Computed values

| formula | symmetry | system | theory | remark | result | expt. |
|---|---|---|---|---|---|---|
| CsIO3 | R3m | - | r2SCAN+D3(BJ)-ATM | - | direction-averaged optical dielectric constant 3.266; mean long-wavelength refractive index 1.807; ne − no -0.118 | - |
| Sr2AuP | Fm-3m | - | LDA | doubtful | direction-averaged optical dielectric constant 24.63; mean long-wavelength refractive index 4.963 | - |
| K2LiNaS2 | P-4m2 | - | AK13 | - | direction-averaged optical dielectric constant 2.813; mean long-wavelength refractive index 1.677; ne − no -0.008 | - |
| c-BN | - | -1% axial strain in the [001] direction | LDA | - | direction-averaged optical dielectric constant 4.524; mean long-wavelength refractive index 2.127; ne − no -0.013 | unstrained BN (cubic, F-43m): electronic permittivity 4.5 (300 K); unstrained BN (hexagonal layered (hBN), P63/mmc): size of the birefringence 0.9 (single crystal, at 250 nm, optically negative, imaging spectroscopic ellipsometry); unstrained BN (zincblende, F-43m): refractive index 2.117 (visible range) |